Within GFN1-xTB (tight binding), trigonal GeSi₃ in P3m1 (under biaxial strain of -2% in the (0001) plane) is found to have a computed minimum direct energy gap of 0.702 eV.
Within DFT (PBEsol), B3 aluminium phosphide is found to have a computed minimum direct energy gap of 3.133 eV. In the lab, it shows a smallest direct gap of 3.56 eV (300 K).
Within hybrid DFT (HSE06), rock salt lead(II) selenide in Fm-3m (at 2 GPa) is found to have a computed minimum direct energy gap of 0.613 eV. In experiments on PbSe (rocksalt, Fm-3m) at ambient pressure, the smallest direct gap is 0.29 eV (300 K).
rock-salt NaCl in Fm-3m (at 2 GPa) was studied in AM05, where its computed minimum direct energy gap equals 5.301 eV. Experimentally, NaCl (Fm-3m) at ambient pressure has a band gap of 9.0 eV.
scheelite-type calcium selenate (constrained to the CaMoO₄ lattice) was studied in HSE06@PBE, where its computed minimum direct energy gap equals 5.402 eV.
rock-salt NaF in Fm-3m (at 1.5 GPa) was studied in DFT (PBEsol), where its computed minimum direct energy gap equals 6.333 eV. Experiment gives NaF (NaCl structure, Fm-3m) at ambient pressure a band gap of 11.6 eV.
zinc blende SiGe was studied in GW (G0W0@PBE), where its computed minimum direct energy gap equals 2.229 eV.
Within HSE06@PBE, wurtzite MgSe in P63mc is found to have a computed minimum direct energy gap of 3.562 eV. In the lab, MgSe (zinc blende, F-43m) shows a band gap of 4.05 eV (300 K).
delafossite AgInO2 in R-3m (+4.5% biaxial strain in the (0001) plane, other dimensions held) was studied in HSE06@PBE, where its computed minimum direct energy gap equals 2.285 eV. Measurements on unstrained AgInO2 (3-layer polytype, R-3m) find a smallest direct gap of 3.0 eV (powder, diffuse reflectance).
calcite-type cadmium(II) carbonate (uniaxially strained by -0.75% along [0001]) was studied in MS2, where its computed minimum direct energy gap equals 4.055 eV.
tetragonal GaAl₂N₃ in I-4m2 was studied in GLLB-SC, where its computed minimum direct energy gap equals 5.085 eV. In the lab, GaAl2N3 (alloy, P63mc) shows a band gap of 4.87 eV (film, optical transmittance and reflectance).
rock salt strontium monoselenide in Fm-3m (under biaxial strain of -3% in the (001) plane) was studied in HSE06@PBE, where its computed minimum direct energy gap equals 3.545 eV. Measurements on unstrained SrSe (NaCl structure, Fm-3m) find a smallest direct gap of 4.47 eV (2 K, at X).
Within DFT (PBE), rhombohedral CdMgS₂ in R3m is found to have a computed minimum direct energy gap of 1.984 eV.
Within HSE06@PBE, rhombohedral barium hydride nitride (Ba₂NH) in R-3m is found to have a computed minimum direct energy gap of 2.341 eV.
caesium silver antimony chloride double perovskite was studied in DFT (PBEsol), where its computed minimum direct energy gap equals 2.260 eV.
aluminium arsenide (AlAs) (uniaxially strained by +1.5% along [001]) was studied in PBE0, where its computed minimum direct energy gap equals 3.456 eV. In the lab, unstrained AlAs (zincblende, F-43m) shows a smallest direct gap of 2.95 eV (300 K).
Al2PAs in P-4m2 was studied in DFT (PBEsol), where its computed minimum direct energy gap equals 1.330 eV.
Within AM05, half-Heusler LiInSi is found to have a computed minimum direct energy gap of 0.671 eV.
hexagonal boron nitride (BN) in P-6m2 (at 6 GPa) was studied in GW (G0W0@PBE), where its computed minimum direct energy gap equals 5.849 eV. In experiments on BN (hexagonal (h-BN), P63/mmc), the smallest direct gap is 6.45 eV (film, doped, 300 K, photocurrent excitation spectroscopy).
Within DFT (PBE), tetragonal Cd₂ZnS₃ in I-4m2 is found to have a computed minimum direct energy gap of 1.357 eV.
Within rSCAN, cubic potassium fluoride (KF) in Fm-3m is found to have a computed minimum direct energy gap of 6.886 eV. In the lab, KF (Fm-3m) shows a band gap of 10.8 eV (rock salt, mostly low-temperature values).
rhombohedral MgZnSe₂ in R-3m (+3.38% shear, axes [11-20] and [0001]) was studied in PBEsol+U, where its computed minimum direct energy gap equals 0.641 eV.
antifluorite disodium selenide in Fm-3m was studied in GW (G0W0@PBEsol), where its computed minimum direct energy gap equals 3.659 eV.
rhombohedral lanthanum oxide fluoride was studied in HSE06@PBE, where its computed minimum direct energy gap equals 6.587 eV.
Within GW (G0W0@PBE), rutile stannic oxide (at 12 GPa) is found to have a computed minimum direct energy gap of 3.063 eV. When SnO2 (tetragonal, P42/mnm) at ambient pressure is measured, the band gap is 3.6 eV.
BAs in F-43m (on the lattice of BP) was studied in WC, where its computed minimum direct energy gap equals 3.512 eV. Experimentally, unstrained BAs (zinc blende, F-43m) has a smallest direct gap of 4.12 eV (300 K, spectroscopic ellipsometry).
rutile-type silicon dioxide (at 16 GPa) was studied in HSE06@PBE, where its computed minimum direct energy gap equals 8.393 eV. In the lab, SiO2 (P42/mnm) at ambient pressure shows an optical gap of 8.75 eV (single crystal, 290 K, optical absorption threshold).
InB3N4 in P-43m was studied in DFT (PBEsol), where its computed minimum direct energy gap equals 3.373 eV.
magnesium aluminum oxide spinel (uniaxially strained by -3% along [001]) was studied in HSE06@PBE, where its computed minimum direct energy gap equals 7.136 eV.
niobium iron antimonide half-Heusler (at 3 GPa) was studied in GW (G0W0@PBE), where its computed minimum direct energy gap equals 0.905 eV.
Within GW (G0W0@PBE), 3C-carborundum (uniaxially strained by -2.4% along [110]) is found to have a computed minimum direct energy gap of 5.371 eV. Experimentally, unstrained SiC (cubic, F-43m) has a smallest direct gap of 6.0 eV (300 K).
tetragonal ZnCdTe₂ in P-4m2 was studied in r2SCAN+D4, where its computed minimum direct energy gap equals 1.389 eV.